Relaxed structures from a DFT study of Sn on Al's site in MgAl2O4 (Fd-3m)

They can include metastable forms and reference structures, such as a clean host or a free molecule. Learned potentials proposed many of the starting structures, and made any amorphous part.

A periodic cell (Al23Mg12O48Sn, charge -3), relaxed in HSE06:
84
Lattice="-8.0847 -4.0424 4.0424 -4.0424 4.0424 8.0847 -4.0424 8.0847 -4.0424" pbc="T T T"
O -5.925 6.217 -1.923
Al -3.93 6.269 -1.893
O -3.771 4.45 -1.764
Al -7.934 4.047 -0.161
O -9.774 4.084 -0.224
Al -2.01 2.012 -0.018
O -6.047 4.162 0.026
O -7.907 5.889 -0.021
Al -6.07 6.068 -0.005
O -4.235 6.253 0.017
O -6.093 7.974 -0.037
O -3.927 1.914 0.092
Mg -11.247 4.765 0.878
Mg -7.109 1.038 1.003
Mg -7.18 9.095 1.119
O -7.871 4.01 1.678
O -8.359 7.697 1.781
O -3.955 0.117 1.905
O -2.164 1.927 1.913
Al -8.209 5.871 1.885
O -6.216 5.922 1.917
O -10.181 6.012 1.94
Al -4.046 2.027 2.015
Al -6.041 4.038 1.971
Al -2.054 0.017 2.062
Al -10.03 0.155 2.098
O -10.037 2.082 2.083
O -5.928 2.128 2.119
O -4.139 3.938 2.126
O -8.142 -0.111 2.177
O -12.35 4.084 2.353
Mg -5.055 -1.027 3.058
Mg -5.174 7.084 3.127
Mg -8.975 3.33 3.15
O -8.53 5.315 3.596
O -10.381 7.687 3.758
O -8.205 -1.953 3.918
O -4.167 2.14 3.939
O -5.961 3.953 3.92
Al -10.245 5.868 3.919
O -9.942 -0.113 3.985
Al -8.089 0.006 4.034
Al -6.083 2.043 4.049
O -6.232 0.123 4.087
Al -4.064 4.048 4.054
Sn -8.108 8.083 4.054
O -7.972 1.964 4.151
Al -12.29 4.047 4.195
O -12.156 5.882 4.224
O -10.449 4.01 4.255
O -7.65 10.861 4.476
Mg -11.005 9.095 4.945
Mg -11.124 1.035 5.01
Mg -7.175 5.226 4.957
O -8.04 0.125 5.886
O -6.188 1.877 5.937
O -10.216 5.92 5.914
Al -6.152 -0.146 5.976
Al -8.078 2.041 6.041
O -3.931 4.142 5.951
O -12.164 7.974 6.037
Al -10.157 4.036 6.086
O -12.101 4.161 6.083
Al -12.134 6.067 6.059
O -10.008 2.126 6.196
O -8.207 3.951 6.165
O -14.055 6.215 6.205
O -5.949 6.218 6.176
Mg -8.998 7.084 6.951
Mg -9.061 -1.024 7.072
Mg -4.97 2.868 7.163
O -12.117 6.247 7.896
O -8.188 2.139 7.959
O -10 3.936 7.988
Al -10.11 2.026 8.078
Al -8.073 4.048 8.062
O -10.221 0.116 8.171
O -12.035 1.913 8.199
O -6.175 4.144 8.197
Al -14.023 6.267 8.198
O -13.926 4.44 8.347
O -10.215 1.926 9.96
Al -10.066 0.015 10.073
Al -12.145 2.01 10.114

A periodic cell (Al23Mg12O48Sn, charge +1), relaxed in DD-RSH-CAM:
84
Lattice="-8.0847 -4.0424 4.0424 -4.0424 4.0424 8.0847 -4.0424 8.0847 -4.0424" pbc="T T T"
Al -4.018 6.126 -1.957
O -5.925 6.171 -1.914
O -9.971 3.944 -0.113
O -4.154 6.19 -0.088
O -5.953 7.961 -0.117
Al -2.021 2.021 0.006
Al -8.063 4.042 -0.019
Al -6.062 6.064 0
O -3.923 1.905 0.119
O -6.169 4.166 0.117
O -7.969 5.937 0.088
Mg -7.061 1.009 1.015
Mg -11.133 5.044 0.992
Mg -7.051 9.121 0.967
O -3.924 0.109 1.907
O -10.203 1.922 1.922
O -2.137 1.905 1.909
O -7.97 4.141 1.888
O -6.198 5.956 1.913
Al -2.024 0.004 2.018
Al -4.04 2.021 2.021
Al -6.056 4.039 2.024
Al -8.105 6.001 1.957
O -8.223 7.945 2.031
O -8.181 -0.107 2.147
Al -10.044 0.022 2.081
O -5.944 2.137 2.133
O -4.156 3.934 2.135
O -10.004 6.163 2.12
O -12.238 3.944 2.153
Mg -5.055 -1.009 3.02
Mg -9.075 3.041 3.05
Mg -5.008 7.049 3.01
O -8.204 -1.91 3.921
O -9.977 -0.107 3.943
O -4.158 2.138 3.923
O -5.945 3.924 3.929
O -8.224 6.073 3.901
O -10.094 7.945 3.901
Al -8.083 0 4.042
Al -6.06 2.021 4.036
Al -4.037 4.043 4.039
Al -10.168 6.002 4.02
Sn -8.083 8.085 4.042
O -6.188 0.107 4.141
Al -12.144 4.042 4.061
O -7.961 1.91 4.164
O -10.236 4.141 4.155
O -12.037 5.937 4.156
O -6.071 8.225 4.183
O -7.942 10.096 4.183
Mg -11.11 1.009 5.064
Mg -7.049 5.015 5.076
Mg -11.157 9.121 5.074
O -7.984 0.107 5.937
O -3.927 4.161 5.947
O -10.211 5.957 5.927
Al -6.122 -0.022 6.003
O -6.17 1.886 5.955
O -12.008 4.167 5.955
Al -8.089 2.021 6.065
Al -10.101 4.039 6.068
Al -12.125 6.064 6.063
O -7.942 8.225 6.053
O -9.992 2.137 6.181
O -8.196 3.924 6.18
O -14.039 6.171 6.2
O -5.953 6.199 6.171
O -12.242 7.961 6.171
Mg -9.105 -1.009 7.069
Mg -5.074 3.07 7.051
Mg -9.114 7.049 7.117
O -8.202 2.138 7.967
O -9.989 3.934 7.968
O -12.213 6.19 7.97
Al -10.104 2.021 8.085
Al -8.086 4.043 8.088
Al -14.082 6.126 8.107
O -10.218 0.109 8.201
O -12.006 1.905 8.202
O -6.178 4.161 8.198
O -10.216 1.905 9.988
Al -10.107 0.004 10.101
Al -12.119 2.021 10.104

A periodic cell (Al23Mg12O48Sn, net moment 1 μB), relaxed in DD-RSH-CAM with forces of up to 0.20 eV/Å left:
84
Lattice="-8.0847 -4.0424 4.0424 -4.0424 4.0424 8.0847 -4.0424 8.0847 -4.0424" pbc="T T T"
Al -6.066 8.085 -2.016
Al -3.993 6.137 -1.944
O -5.924 6.171 -1.918
O -9.941 3.96 -0.13
O -4.168 6.213 -0.063
O -5.972 7.959 -0.11
Al -2.019 2.023 0.005
Al -8.047 4.042 -0.036
Al -6.061 6.064 0
O -3.924 1.901 0.119
O -6.151 4.168 0.11
O -7.954 5.915 0.062
Mg -7.078 1.012 1.014
Mg -11.153 4.995 0.972
Mg -7.071 9.106 0.981
O -3.928 0.108 1.909
O -2.14 1.906 1.913
O -7.953 4.125 1.858
Al -8.131 5.99 1.943
O -6.199 5.956 1.918
O -8.279 7.888 1.92
O -10.164 1.965 1.96
Al -4.04 2.021 2.021
Al -6.057 4.042 2.015
Al -10.034 0.054 2.091
O -5.941 2.137 2.129
O -4.152 3.935 2.132
O -10.043 6.12 2.082
O -8.165 -0.113 2.169
O -12.254 3.96 2.183
Mg -5.054 -1.012 3.037
Mg -5.022 7.063 3.031
Mg -9.055 3.09 3.07
O -8.279 5.954 3.845
O -10.205 7.888 3.846
O -8.207 -1.929 3.917
O -4.157 2.141 3.923
O -5.941 3.925 3.927
O -9.955 -0.113 3.96
Al -8.082 0 4.042
Al -6.061 2.02 4.037
Al -4.035 4.042 4.036
Al -10.182 5.99 3.994
Sn -8.083 8.085 4.042
O -6.21 0.113 4.124
Al -12.161 4.042 4.078
O -7.958 1.929 4.167
O -10.266 4.125 4.172
O -12.063 5.914 4.17
O -5.96 8.282 4.238
O -7.886 10.216 4.238
Mg -11.111 1.012 5.046
Mg -7.064 5.022 5.061
Mg -11.143 9.106 5.054
O -8.001 0.114 5.915
O -3.925 4.16 5.942
O -10.207 5.956 5.926
Al -6.131 -0.053 5.994
O -6.168 1.886 5.957
O -12.015 4.168 5.973
Al -8.088 2.02 6.064
Al -10.109 4.042 6.068
Al -12.125 6.064 6.063
Al -14.141 8.085 6.059
O -9.995 2.136 6.184
O -8.197 3.925 6.184
O -14.043 6.171 6.201
O -5.955 6.2 6.17
O -12.235 7.959 6.153
O -7.887 8.282 6.165
Mg -9.087 -1.011 7.071
Mg -5.059 3.063 7.066
Mg -9.094 7.063 7.103
O -8.202 2.141 7.968
O -9.992 3.935 7.973
O -12.187 6.213 7.956
Al -10.104 2.021 8.084
Al -8.089 4.042 8.09
Al -14.068 6.137 8.132
O -10.216 0.108 8.197
O -12.005 1.902 8.201
O -6.183 4.16 8.199
O -10.212 1.906 9.985
Al -12.12 2.023 10.105

A periodic cell (Al23Mg12O48Sn, charge -1), relaxed in DD-RSH-CAM with forces of up to 0.13 eV/Å left:
84
Lattice="-8.0847 -4.0424 4.0424 -4.0424 4.0424 8.0847 -4.0424 8.0847 -4.0424" pbc="T T T"
Al -3.966 6.146 -1.923
O -5.928 6.18 -1.927
O -3.765 4.346 -1.744
O -9.95 3.959 -0.151
Al -8.017 4.047 -0.086
O -6 7.976 -0.122
Al -2.001 2.029 -0.003
O -7.958 5.918 0.044
Al -6.065 6.07 -0.008
O -4.208 6.25 -0.029
O -3.91 1.905 0.112
O -6.114 4.187 0.067
Mg -7.11 1.03 0.999
Mg -11.153 4.985 0.965
Mg -7.092 9.098 1.003
O -7.912 4.07 1.743
O -3.929 0.114 1.897
O -2.136 1.906 1.904
Al -8.15 5.942 1.935
O -6.203 5.951 1.915
O -8.273 7.868 1.942
Al -2.027 -0.003 2.016
Al -4.036 2.026 2.013
O -10.124 2.065 1.999
Al -6.049 4.043 1.984
O -10.084 6.134 2.035
Al -9.984 0.126 2.132
O -5.927 2.136 2.119
O -4.143 3.937 2.119
O -8.116 -0.104 2.22
O -12.269 3.958 2.167
Mg -5.059 -1.001 3.03
Mg -9 3.248 3.119
Mg -5.049 7.082 3.069
O -8.43 5.486 3.69
O -10.153 7.869 3.85
O -8.192 -1.936 3.928
O -4.15 2.145 3.918
O -5.929 3.932 3.918
O -9.904 -0.102 4
Al -6.055 2.036 4.041
Al -4.04 4.05 4.033
Al -10.18 5.941 3.968
Al -8.049 0.01 4.07
O -6.186 0.134 4.138
Al -12.202 4.045 4.099
Sn -7.957 7.907 4.144
O -7.941 1.961 4.178
O -10.375 4.068 4.207
O -12.07 5.921 4.158
O -7.877 10.076 4.238
Mg -11.117 1.033 5.015
Mg -7.091 5.064 5.024
Mg -11.111 9.097 5.023
O -7.978 0.134 5.935
O -3.923 4.154 5.949
O -10.201 5.951 5.913
Al -6.091 -0.045 6.024
O -6.149 1.899 5.969
O -12.05 4.186 6.002
Al -8.075 2.037 6.064
Al -10.133 4.043 6.07
Al -12.124 6.07 6.051
O -12.238 7.977 6.114
O -9.997 2.136 6.193
O -8.2 3.932 6.189
O -14.042 6.18 6.189
O -5.931 6.21 6.187
Mg -9.09 -1.002 7.059
Mg -5.023 3.029 7.094
Mg -9.052 7.08 7.072
O -12.141 6.256 7.907
O -8.198 2.145 7.969
O -9.998 3.937 7.976
Al -10.105 2.026 8.083
Al -8.085 4.05 8.079
O -10.221 0.113 8.188
O -12.006 1.905 8.208
O -6.169 4.154 8.195
Al -14.036 6.148 8.153
O -13.832 4.357 8.363
O -10.214 1.906 9.983
Al -10.101 -0.003 10.09
Al -12.121 2.029 10.118

A periodic cell (Al23Mg12O48Sn, charge -2, net moment 1 μB), relaxed in DD-RSH-CAM:
84
Lattice="-8.0847 -4.0424 4.0424 -4.0424 4.0424 8.0847 -4.0424 8.0847 -4.0424" pbc="T T T"
O -5.928 6.199 -1.927
Al -3.943 6.228 -1.904
O -3.778 4.398 -1.783
O -9.828 4.037 -0.198
Al -7.978 4.047 -0.118
O -6.051 7.963 -0.074
Al -2.019 2.02 -0.012
O -7.923 5.889 0.001
Al -6.07 6.069 -0.005
O -4.218 6.251 -0.009
O -3.928 1.909 0.104
O -6.089 4.174 0.062
Mg -11.231 4.812 0.896
Mg -7.107 1.032 1.006
Mg -7.145 9.087 1.05
O -7.898 4.058 1.732
O -8.355 7.744 1.789
O -3.948 0.117 1.904
O -2.162 1.916 1.91
Al -8.195 5.91 1.895
O -6.211 5.938 1.918
Al -2.047 0.006 2.047
Al -4.048 2.026 2.016
Al -6.049 4.046 1.985
O -10.153 6.03 1.972
Al -10.027 0.138 2.101
O -10.068 2.064 2.057
O -5.933 2.137 2.121
O -4.148 3.936 2.127
O -8.149 -0.114 2.186
O -12.325 4.037 2.3
Mg -5.06 -1.022 3.053
Mg -8.992 3.283 3.135
Mg -5.104 7.092 3.092
O -8.463 5.513 3.664
O -10.355 7.739 3.768
O -8.218 -1.957 3.907
O -4.168 2.144 3.927
O -5.949 3.938 3.918
Al -10.234 5.909 3.932
O -9.938 -0.115 3.979
Al -8.09 0.005 4.036
Al -6.075 2.033 4.043
Al -4.052 4.047 4.041
Sn -8.098 8.088 4.044
O -6.239 0.125 4.097
O -7.96 1.967 4.165
Al -12.247 4.047 4.151
O -10.396 4.058 4.229
O -12.13 5.886 4.206
O -7.718 10.663 4.409
Mg -11.121 1.031 5.017
Mg -7.127 5.109 5.002
Mg -11.077 9.087 4.981
O -8.031 0.125 5.884
O -6.181 1.879 5.946
O -3.929 4.157 5.938
O -10.211 5.938 5.917
Al -6.154 -0.129 5.975
O -12.065 4.174 6.04
Al -8.084 2.032 6.051
Al -10.143 4.046 6.078
Al -12.133 6.068 6.058
O -12.201 7.963 6.078
O -10.006 2.137 6.193
O -8.209 3.937 6.178
O -14.056 6.199 6.2
O -5.957 6.215 6.17
Mg -9.034 7.093 7.023
Mg -9.071 -1.021 7.067
Mg -5.013 2.986 7.116
O -12.139 6.248 7.911
O -8.2 2.144 7.959
O -10 3.936 7.979
Al -10.112 2.026 8.079
Al -8.086 4.047 8.075
O -10.223 0.116 8.179
O -12.023 1.909 8.199
O -6.189 4.158 8.198
Al -14.033 6.226 8.184
O -13.927 4.393 8.345
O -10.217 1.915 9.964
Al -10.081 0.006 10.08
Al -12.139 2.02 10.107

A periodic cell (Al23Mg12O48Sn, charge -3), relaxed in DD-RSH-CAM with forces of up to 0.19 eV/Å left:
84
Lattice="-8.0847 -4.0424 4.0424 -4.0424 4.0424 8.0847 -4.0424 8.0847 -4.0424" pbc="T T T"
O -5.929 6.222 -1.919
Al -3.932 6.273 -1.895
O -3.765 4.459 -1.775
Al -7.942 4.047 -0.153
O -9.775 4.075 -0.229
Al -2.011 2.013 -0.019
O -6.057 4.168 0.03
O -7.906 5.885 -0.013
Al -6.07 6.069 -0.005
O -4.236 6.258 0.009
O -6.082 7.969 -0.042
O -3.922 1.911 0.096
Mg -11.245 4.767 0.88
Mg -7.108 1.04 1.002
Mg -7.18 9.087 1.103
O -7.867 4.019 1.679
O -8.365 7.69 1.79
O -3.952 0.122 1.903
O -2.169 1.923 1.911
Al -8.206 5.868 1.888
O -6.211 5.917 1.913
O -10.178 6.01 1.942
Al -4.046 2.027 2.015
Al -6.042 4.039 1.971
Al -2.054 0.015 2.062
Al -10.028 0.162 2.101
O -10.039 2.083 2.081
O -5.924 2.132 2.12
O -4.143 3.932 2.127
O -8.147 -0.11 2.183
O -12.355 4.075 2.352
Mg -5.055 -1.029 3.056
Mg -8.977 3.327 3.148
Mg -5.159 7.093 3.127
O -8.536 5.308 3.59
O -10.369 7.68 3.753
O -8.212 -1.954 3.911
O -4.171 2.143 3.935
O -5.953 3.944 3.912
Al -10.241 5.866 3.922
O -9.937 -0.112 3.981
Al -8.089 0.005 4.034
Al -6.082 2.041 4.049
O -6.238 0.121 4.092
Al -4.063 4.048 4.053
Sn -8.105 8.076 4.053
O -7.965 1.964 4.159
Al -12.282 4.047 4.187
O -12.147 5.879 4.225
O -10.448 4.02 4.259
O -7.644 10.867 4.483
Mg -11.021 9.086 4.945
Mg -11.126 1.038 5.012
Mg -7.178 5.208 4.954
O -8.035 0.123 5.882
O -6.194 1.876 5.932
O -3.923 4.151 5.943
O -10.219 5.915 5.919
Al -6.154 -0.153 5.974
Al -8.078 2.04 6.042
O -12.169 7.968 6.048
Al -10.157 4.037 6.085
O -12.097 4.167 6.073
Al -12.134 6.067 6.059
O -10.007 2.131 6.201
O -8.215 3.943 6.173
O -14.052 6.22 6.201
O -5.944 6.219 6.182
Mg -8.997 7.093 6.966
Mg -9.063 -1.026 7.073
Mg -4.966 2.885 7.167
O -12.125 6.252 7.894
O -8.192 2.142 7.954
O -9.999 3.931 7.984
Al -10.111 2.026 8.078
Al -8.074 4.048 8.063
O -10.223 0.121 8.175
O -12.031 1.91 8.203
O -6.183 4.152 8.205
Al -14.025 6.27 8.196
O -13.934 4.449 8.353
O -10.217 1.922 9.956
Al -10.067 0.014 10.073
Al -12.146 2.012 10.114
